First-principles data

- Cs3CoFeO5 (space group C222_1): r2SCAN+U magnetic moment per atom 0.00 μB per atom
- NaAgSe (space group P4_2/mmc): r²SCAN magnetic moment per atom 0.00 μB per atom
- RbCoO2 (space group Pna2_1), element: Co: PBEsol+U+V (U and V by linear response) band gap calculated with PBEsol+U+V 3.09 eV
- Hf3Co4Cu2Al3 (space group P-3m1): r²SCAN formation energy from the elements -0.48 eV per atom
- Heusler AgAuZn2: r²SCAN average volume per atom 15.5 Å3/atom; vs experiment: volume 15.60 Å³/atom (diffraction)
- SrCu2Sn2 (space group I4/mmm): r²SCAN formation energy from the elements -0.27 eV per atom
- GdZnBr5 (space group P4/n): r2SCAN+rVV10 formation energy from the elements -1.59 eV per atom
- Tl2Ba2CuO6 (space group I4/mmm): r²SCAN density ρ 7.95 g/cm³, signed distance to the hull of all other phases (positive above) 0 meV per atom, E_coh per atom 4.25 eV per atom, DOS(E_F) 0.06 per eV per atom; vs experiment: density 8.06 g/cm³